BeO [#176], external pressure of 1.5 GPa / PBEsol / computed band gap: 6.46 eV [experiment: BeO (wurtzite, P63mc) at ambient pressure: band gap = 10.6 eV]
AlBAs$_{2}$ [#115], biaxially strained by -1% in the (100) plane / mBJ / computed smallest direct gap: 1.045 eV
AlB$_{2}$P$_{3}$ [#156] / r2SCAN / volume: 14.4 Å³ per atom
AlAsO$_{4}$ [#65] / PBEsol+D3 / computed band gap: 1.38 eV
LaSc$_{2}$In$_{3}$N$_{6}$ [#156] / r2SCAN+rVV10 / formation energy: -0.95 eV per atom
CoNiAgAl [#25] / r2SCAN+rVV10 / formation energy: 0.05 eV per atom
tetragonal BaPdGeSi₂ [I4mm, tetragonal] / SevenNet-l3i5 (machine-learned potential) (remark: without LO-TO splitting) / highest zone-center phonon frequency: 277 cm⁻¹
LaSF [#166] / PBEsol+D3(BJ) / volume: 22.0 Å³ per atom [experiment: LaSF (P4/nmm): volume = 19.09 Å³/atom (diffraction)]
Ti$_{3}$Ga$_{5}$ [#47] / HSE06 / formation energy: -0.49 eV per atom
CdHgZn$_{2}$S$_{4}$ [#8], uniaxially strained by -1.5% along [010] / MACE-MPA-0+D3(BJ) (machine-learned potential) / energy relative to the unstrained cell: 0.959 meV/atom / uniaxial stress, positive in tension: -0.923 GPa
MgCdTe2 [P-4m2] / PBEsol (remark: without LO-TO splitting) / highest zone-center phonon frequency: 276 cm⁻¹
CaScCu2Si2 [P-3m1] / PBEsol / bulk modulus: 84 GPa
HfTiAgCu [#99] / PBEsol / formation energy: -0.11 eV per atom
WNbAl$_{10}$ [#149] / HISS / computed band gap: 0.00 eV
B2 PdIn / LDA (remark: without LO-TO splitting) / highest zone-center phonon frequency: 150 cm⁻¹
Be$_{3}$ZnO$_{4}$ [#121] / r2SCAN / volume: 8.0 Å³ per atom